* ScTi2InC in P4/mmm, no. 123: DFT-r2SCAN (remark: without LO-TO splitting) top zone-centre optical mode 620 cm⁻¹
* AgIn3As2Se2 in P-4m2, no. 115: DFT-r2SCAN (remark: without LO-TO splitting) top zone-centre optical mode 225 cm⁻¹
* SrHOBr in P6_3mc, no. 186, on the lattice of SrHOCl: r2SCAN+D3(BJ) (remark: without LO-TO splitting) top zone-centre optical mode 3771 cm⁻¹
* MgCd3Hg2Te6 in P3m1, no. 156, +3.6% uniaxial strain along [1-100], other dimensions held: MACE-MPA-0 (machine-learned potential) (remark: without LO-TO splitting) top zone-centre optical mode 230 cm⁻¹
* La3O4I in P4/mmm, no. 123: DFT-r2SCAN (remark: without LO-TO splitting) top zone-centre optical mode 513 cm⁻¹
* Li4NI in P4/nmm: r2SCAN+D3(BJ) (remark: without LO-TO splitting) top zone-centre optical mode 729 cm⁻¹
* Zr2InN in R-3m, no. 166: DFT-HSE06 (remark: without LO-TO splitting) top zone-centre optical mode 528 cm⁻¹
* Ti2TaW5 in C2/m, no. 12, +4.5% biaxial strain in the (001) plane: PET-OMAD-S (machine-learned potential) (remark: without LO-TO splitting) top zone-centre optical mode 295 cm⁻¹
* In2Al3GaAs4P2 in Cm, no. 8, at 4 GPa: DFT-r2SCAN (remark: without LO-TO splitting) top zone-centre optical mode 413 cm⁻¹
* SiP in C2/m, -1.5% uniaxial strain along [010]: PET-MAD-S 1.6+D3(BJ) (machine-learned potential) (remark: without LO-TO splitting) top zone-centre optical mode 532 cm⁻¹ [measured: unstrained SiP (Cmc21): highest zone-centre phonon = 554 cm⁻¹ (polarised Raman)]
* Al6Si5 in R-3c, on the lattice of Al6Ge5: DFT-PBEsol (remark: without LO-TO splitting) top zone-centre optical mode 401 cm⁻¹
* EuLaZn3In in P3m1, no. 156: DFT-PBEsol (remark: without LO-TO splitting) top zone-centre optical mode 183 cm⁻¹
* ordered In0.5Al2.5As2Bi in P3m1, no. 156: PET-OMAD-S (machine-learned potential) (remark: without LO-TO splitting) top zone-centre optical mode 353 cm⁻¹
* Sr2GeO4 in Fddd, no. 70: DFT-r2SCAN (remark: without LO-TO splitting) top zone-centre optical mode 746 cm⁻¹
* ilmenite NiTiO3, -0.5% uniaxial strain along [0001]: DFT-r2SCAN (remark: not the ground state; without LO-TO splitting) top zone-centre optical mode 696 cm⁻¹ [measured: unstrained NiTiO3 (R-3): highest zone-centre phonon = 705 cm⁻¹ (powder, Raman spectroscopy)]
* InAs in P4/nmm, no. 129: vdW-DF-cx (remark: without LO-TO splitting) top zone-centre optical mode 176 cm⁻¹ [measured: InAs (zinc blende, F-43m): highest zone-centre phonon = 218.7 cm⁻¹ (300 K, micro-Raman backscattering)]
* TlBiS2 in R-3m: DFT-PBEsol (remark: without LO-TO splitting) top zone-centre optical mode 236 cm⁻¹
* Sr2CuO3 in Immm, no. 71, +2% biaxial strain in the (010) plane: PET-OMAD-S (machine-learned potential) (remark: without LO-TO splitting) top zone-centre optical mode 560 cm⁻¹
* ordered Sn0.5Ge2.5C in Cmm2, no. 35: PET-OMat-S (machine-learned potential) (remark: without LO-TO splitting) top zone-centre optical mode 510 cm⁻¹
* ordered In0.5Ga0.5P0.75As0.25 in P-4m2, no. 115: DFT-PBEsol (remark: without LO-TO splitting) top zone-centre optical mode 347 cm⁻¹
* Sc2Hf2O7 in Fd-3m, no. 227: DFT-r2SCAN (remark: without LO-TO splitting) top zone-centre optical mode 827 cm⁻¹
* ordered Ga0.4Al0.6As in Cm, no. 8, -2.4% uniaxial strain along [100]: SevenNet-0 (machine-learned potential) (remark: without LO-TO splitting) top zone-centre optical mode 323 cm⁻¹
* BeAu2SnS4 in I-4, no. 82: PET-OMat-S (machine-learned potential) (remark: without LO-TO splitting) top zone-centre optical mode 487 cm⁻¹
* CdZn2In2O6 in R3m, no. 160, at 10 GPa: DFT-PBEsol (remark: without LO-TO splitting) top zone-centre optical mode 727 cm⁻¹